First-principles data

MgTiO₃ [#12]
functional: rigid-ion Morse (force field)
remark: doubtful: it relaxed to a cell whose proportions differ from the given one's by over 8%
volume: 12 Å³ per atom
measured: MgTiO3 (R-3): volume 10.25 Å³/atom (diffraction)

cubic SrHfO₃, pressure: 3 GPa
functional: DFT-PBEsol
volume: 13 Å³ per atom

Ga3AsSb2 [P3m1]
functional: RPBE
density of states within about 0.2 eV of the Fermi level: 0.027 states/eV per atom

ordered WS₁.₂₅Se₀.₇₅ [#156], ε_biax = -1.5% in the (0001) plane
functional: vdW-DF-cx
mean electron mass: 0.47 electron masses

GeHfO4 [Cmmm]
functional: rSCAN
mean electron mass: 0.37 electron masses

Nb5P6 [P63/mcm]
functional: DFT-PBE
density of states within about 0.4 eV of the Fermi level: 0.481 states/eV per atom

ordered W₀.₂₅Mo₀.₇₅S₂ [#25], pressure: 4.5 GPa
functional: PBE+D3(BJ)
longest distance from S to its first shell of neighbours: 2.391 Å
change in volume: -6.296 %

Pb₄SnS₅ [#139]
functional: DFT-PBE
lattice constant a: 4.229 Å
lattice constant c: 29.89 Å
density: 6.881 g/cm³
mean distance to the nearest neighbour: 2.958 Å
shortest distance from Pb to its first shell of neighbours: 2.960 Å
longest distance from Pb to its first shell of neighbours: 3.052 Å

VRu₅Co₄ [#123]
functional: PET-OMat-S (machine-learned potential)
lowest optical phonon at the zone centre (negative if imaginary): 73.77 cm⁻¹

ordered Ge₀.₂₅Si₀.₇₅O₂ [#12]
functional: DFT-PBE
mean electron mass: 0.42 electron masses

Ag₂KVF₆ [#225]
functional: RPBE
remark: doubtful: it includes the strain energy of another functional's geometry
energy of formation: -1.9 eV per atom

ZnSiO₃ [#44], ε_biax = +2% in the (010) plane
functional: GLLB-SC
hole mass (harmonic mean over directions): 1.084 m_e

ordered Ta₁.₅Nb₀.₅O₅ [#6], ε_biax = -1.6% in the (001) plane
functional: DFT (LDA)
longest distance from Nb to its first shell of neighbours: 2.234 Å
strain normal to the (001) plane: 1.290 %

YSc₂N₃ [#11]
functional: DFT-r2SCAN
lattice constant a: 5.694 Å
lattice constant b: 3.278 Å
lattice constant c: 8.027 Å
density: 4.896 g/cm³
mean distance to the nearest neighbour: 2.260 Å
β of the conventional cell: 90.00 °

Ti₂N₂O [#36]
functional: DFT-r2SCAN
energy of formation: -2.0 eV per atom

half-Heusler TiNiSi, uniaxial strain ε = -0.8% along [111]
functional: DFT-PBE
lowest optical phonon at the zone centre (negative if imaginary): 293.8 cm⁻¹

Pt2Si3 [P63/mmc]
functional: DFT-PBEsol
density of states within about 0.2 eV of the Fermi level: 0.289 states/eV per atom

In2Sc4BN7 [Imm2]
functional: SCAN
remark: doubtful
mean electron mass: 1.38 electron masses

Rb₄ZnPAs [#160]
functional: DFT-r2SCAN
mean electron mass: 0.27 electron masses

beta-Si₃N₄, ε_biax = -1% in the (0001) plane
functional: DFT-PBEsol
theoretical band gap: 4.0 eV
measured: unstrained Si3N4 (amorphous): band gap 4.8 eV (photoelectron spectroscopy)

Li2TaNbO6 [R-3], -2.4% uniaxial strain along [0001]
functional: SevenNet-0 (machine-learned potential)
energy relative to the unstrained cell: 3.494 meV/atom
uniaxial stress, positive in tension: -4.176 GPa

SiO₂ [#180], strained +1.5% in shear between [11̄00] and [112̄0]
functional: PBE+D3(BJ)
remark: doubtful
hole mass (harmonic mean over directions): 3.033 m_e

Ba₃Zr₂SnO₉ [#123]
functional: DFT-PBE
remark: doubtful
hole mass (harmonic mean over directions): 1.226 m_e

ordered Mg₀.₂Zn₀.₈O [#166], strained +3.38% in shear between [0001] and [112̄0]
functional: SevenNet-l3i5 (machine-learned potential)
energy relative to the unstrained cell: 1.945 meV/atom
shear stress: 1.832 GPa

Pt₆GeSi₂ [#189], uniaxial strain ε = -1% along [112̄0]
functional: BLYP
density of states within about 0.2 eV of the Fermi level: 0.212 states/eV per atom

Al₃NPAs [#156]
functional: PET-OMat-S (machine-learned potential)
shear modulus (Hill average): 38.88 GPa
Young's modulus (Hill average): 101.5 GPa
elastic constant C11: 127.5 GPa
elastic constant C12: 60.41 GPa
elastic constant C13: 55.16 GPa
elastic constant C33: 202.1 GPa

ScInGeS [P3m1]
functional: PBE+D3(BJ)
elastic constant C13: 19.26 GPa
elastic constant C33: 115.1 GPa
elastic constant C44: 18.79 GPa
Poisson's ratio (Hill average): 0.325

Sb₂SeTe₂, sheet
functional: HSE06@PBE
theoretical smallest direct gap: 1.194 eV

Lu₂Ge₂O₅ [#164]
functional: rVV10
mean electron mass: 0.35 electron masses

Ga2AlAs3 [Imm2], +1.6% uniaxial strain along [010]
functional: PBE+D3
volume: 23 Å³ per atom

La2FeScO6 [R-3], +3% uniaxial strain along [0001]
functional: DFT-PBE
remark: doubtful: the cells may be in different spin or electronic states, so their differences needn't come from the stated change
density of states within about 0.2 eV of the Fermi level: 0.834 states/eV per atom
spin polarisation near the Fermi level: -17.53 %
largest spin moment on one atom: 2.231 μB
energy relative to the unstrained cell: 34.55 meV/atom
uniaxial stress, positive in tension: 4.757 GPa

In₂Ga₂AsSb₃ [#160]
functional: PBE+D3(BJ)
elastic constant C44: 22.27 GPa
Poisson's ratio (Hill average): 0.296
Vickers hardness (empirical estimate): 3.350 GPa
longitudinal speed of sound in a polycrystal: 3.737 km/s
transverse speed of sound in a polycrystal: 2.011 km/s
elastic Debye temperature: 213.7 K